Computed values

According to PBEsol, BaEu4Cd (P4/mmm, tetragonal) (on the lattice of BaEu4Y) has a near-Fermi-level density of states (DOS, window half-width ≈ 0.2 eV) of 1.639 states/eV per atom, a spin polarization near the Fermi level of 49.55 % and a maximum atom-resolved spin moment of 7.360 Bohr magnetons.
At the r2SCAN level, Hf2GaSb3 (P-4m2) shows a near-Fermi-level density of states (DOS, window half-width ≈ 0.2 eV) of 0.343 states/eV per atom.
According to r²SCAN+SOC, NiCuIn4 (P4/mmm, tetragonal) (at 6 GPa) has a near-Fermi-level density of states (DOS, window half-width ≈ 0.2 eV) of 0.320 states/eV per atom.
According to TM, TiTa2W3 (Amm2, orthorhombic) has a near-Fermi-level density of states (DOS, window half-width ≈ 0.2 eV) of 0.927 states/eV per atom.
According to PBEsol, Sc2RuIn (P4/mmm) (at 6 GPa) has a near-Fermi-level density of states (DOS, window half-width ≈ 0.2 eV) of 0.361 states/eV per atom and an average Fermi velocity of 5.433 10⁵ m/s.
At the r²SCAN+rVV10 level, MgNi2Zn3 (P6/mmm, hexagonal) (on the lattice of MgPd2Zn3) shows a near-Fermi-level density of states (DOS, window half-width ≈ 0.2 eV) of 0.431 states/eV per atom and a maximum atom-resolved spin moment of 0.000 Bohr magnetons.
According to LDA, LuCoBN (P4/nmm) (on the lattice of YCoBN) has a near-Fermi-level density of states (DOS, window half-width ≈ 0.2 eV) of 0.249 states/eV per atom.
According to rMS-RPBEl, Sc4AgZn (P4/mmm, tetragonal) has a near-Fermi-level density of states (DOS, window half-width ≈ 0.2 eV) of 1.490 states/eV per atom.
According to HSE06, TiNi2 (Cmcm, orthorhombic) (+2% uniaxial strain along [010], other dimensions held) (remark: doubtful: the average over energy may be far from the value at the Fermi level itself, and can even change the other way) has a near-Fermi-level density of states (DOS, window half-width ≈ 0.2 eV) of 0.551 states/eV per atom.
According to r²SCAN+rVV10+SOC, La2Ni2Sn (Immm, orthorhombic) has a near-Fermi-level density of states (DOS, window half-width ≈ 0.2 eV) of 0.510 states/eV per atom.
At the LDA level, ScVN2 (R-3m, rhombohedral) (on the lattice of ScTiN2) shows a near-Fermi-level density of states (DOS, window half-width ≈ 0.2 eV) of 0.509 states/eV per atom and an average Fermi velocity of 3.165 10⁵ m/s.
At the vdW-DF3-opt2 level, CuMo5 (Cmmm, orthorhombic) (on the lattice of TiMo5) shows a near-Fermi-level density of states (DOS, window half-width ≈ 0.2 eV) of 1.235 states/eV per atom.
At the optB86b-vdW level, RaNiBr6 (R-3m) shows a near-Fermi-level density of states (DOS, window half-width ≈ 0.2 eV) of 0.458 states/eV per atom.
At the r²SCAN+SOC level, HfTiSi (P4/nmm, tetragonal) (+2.4% uniaxial strain along [110], other dimensions held) shows a near-Fermi-level density of states (DOS, window half-width ≈ 0.2 eV) of 0.783 states/eV per atom, a strain energy of 7.279 meV per atom and a uniaxial stress (+ tensile, − compressive) of 5.677 GPa.
At the HISS level, Sr2Pd3Ge (R-3m) shows a near-Fermi-level density of states (DOS, window half-width ≈ 0.2 eV) of 0.284 states/eV per atom.
At the r2SCAN level, TaAl5 (P4/mmm, tetragonal) shows a near-Fermi-level density of states (DOS, window half-width ≈ 0.2 eV) of 0.543 states/eV per atom, an isotropically averaged Drude plasma energy of 7.199 eV, a ħω_p,ab of 7.529 eV, an unscreened plasma frequency along c of 6.487 eV, a direction-averaged ρλ of 8.216 10⁻¹⁶ Ω m² and a ρλ figure of merit for basal-plane transport of 7.808 10⁻¹⁶ Ω m².
At the PBEsol level, AuAgAl2 (P4/mmm, tetragonal) shows a near-Fermi-level density of states (DOS, window half-width ≈ 0.2 eV) of 0.276 states/eV per atom, an elastic stiffness c11 of 116.2 GPa, an elastic stiffness c12 of 107.5 GPa, an elastic stiffness c13 of 102.2 GPa, an elastic stiffness c33 of 202.9 GPa and an elastic stiffness c44 of 47.28 GPa.
According to HISS+SOC, In2Au2Pd (P-3m1, trigonal) has a near-Fermi-level density of states (DOS, window half-width ≈ 0.2 eV) of 0.298 states/eV per atom.
At the PBEsol+SOC level, RuTiAl (I4mm, tetragonal) (+2.25% shear strain between [110] and [001]) shows a near-Fermi-level density of states (DOS, window half-width ≈ 0.2 eV) of 0.939 states/eV per atom, a maximum atom-resolved spin moment of 0.440 Bohr magnetons and a max. abs. orbital moment on a single atom of 0.004 Bohr magnetons.
At the r2SCAN level, NiIn2 (Fm-3m, cubic) (on the lattice of PdIn2) shows a near-Fermi-level density of states (DOS, window half-width ≈ 0.2 eV) of 0.480 states/eV per atom, an average Fermi velocity of 9.238 10⁵ m/s and a maximum atom-resolved spin moment of 0.000 Bohr magnetons.
At the vdW-DF3-opt1 level, MgYAlGe2 (P3m1) shows a near-Fermi-level density of states (DOS, window half-width ≈ 0.2 eV) of 0.165 states/eV per atom.
At the r²SCAN+SOC level, LaTiPt2Zn (I-4m2, tetragonal) shows a near-Fermi-level density of states (DOS, window half-width ≈ 0.2 eV) of 0.970 states/eV per atom.
According to mBEEF, L12 NbZn3 (Pm-3m) has a near-Fermi-level density of states (DOS, window half-width ≈ 0.2 eV) of 0.330 states/eV per atom and an average Fermi velocity of 5.729 10⁵ m/s.
According to MS1, Ca2ScC3 (Immm, orthorhombic) has a near-Fermi-level density of states (DOS, window half-width ≈ 0.2 eV) of 0.316 states/eV per atom.
At the r²SCAN+SOC level, NbTaMo4 (P3m1, trigonal) shows a near-Fermi-level density of states (DOS, window half-width ≈ 0.2 eV) of 0.465 states/eV per atom.
According to WC, V2Sn (I4/mmm) (+1% biaxial strain in the (100) plane) has a near-Fermi-level density of states (DOS, window half-width ≈ 0.2 eV) of 0.691 states/eV per atom and an average Fermi velocity of 3.177 10⁵ m/s.
According to WC, Au2NiGa (P4/mmm, tetragonal) has a near-Fermi-level density of states (DOS, window half-width ≈ 0.2 eV) of 0.478 states/eV per atom and an average Fermi velocity of 5.048 10⁵ m/s.
According to PBEsol, Cr2AlB (P63/mmc, hexagonal) (-1.6% uniaxial strain along [11-20]) has a near-Fermi-level density of states (DOS, window half-width ≈ 0.2 eV) of 0.887 states/eV per atom, a strain energy of 2.320 meV per atom and a uniaxial stress (+ tensile, − compressive) of -4.220 GPa.
At the SCAN level, ZrRuSe (F-43m, cubic) (on the lattice of ZrRuTe) shows a near-Fermi-level density of states (DOS, window half-width ≈ 0.2 eV) of 0.231 states/eV per atom and an average Fermi velocity of 2.340 10⁵ m/s.
According to HSE06, MoSi2-type HfPd2 has a near-Fermi-level density of states (DOS, window half-width ≈ 0.2 eV) of 0.490 states/eV per atom and an average Fermi velocity of 4.783 10⁵ m/s.
In the lab, NbSe2 (P63/mmc) shows a plasma energy of 1.21 eV (along c, conductivity sum rule to 8), a plasma energy of 2.71 eV (in the basal plane, from the integrated optical conductivity, on a single crystal) and a plasma energy of 1.21 eV (along c, from the integrated optical conductivity, on a single crystal). At the r2SCAN level, NbSe2 (P63/mmc, hexagonal) shows a near-Fermi-level density of states (DOS, window half-width ≈ 0.2 eV) of 0.643 states/eV per atom, an isotropically averaged Drude plasma energy of 3.716 eV, a ħω_p,ab of 4.414 eV, an unscreened plasma frequency along c of 1.564 eV, a direction-averaged ρλ of 16.92 10⁻¹⁶ Ω m² and a ρλ figure of merit for basal-plane transport of 12.59 10⁻¹⁶ Ω m².
According to PBEsol, CrSe2 (P-3m1) has a near-Fermi-level density of states (DOS, window half-width ≈ 0.2 eV) of 0.578 states/eV per atom, an average Fermi velocity of 3.829 10⁵ m/s, a spin polarization near the Fermi level of 66.51 % and a maximum atom-resolved spin moment of 2.851 Bohr magnetons.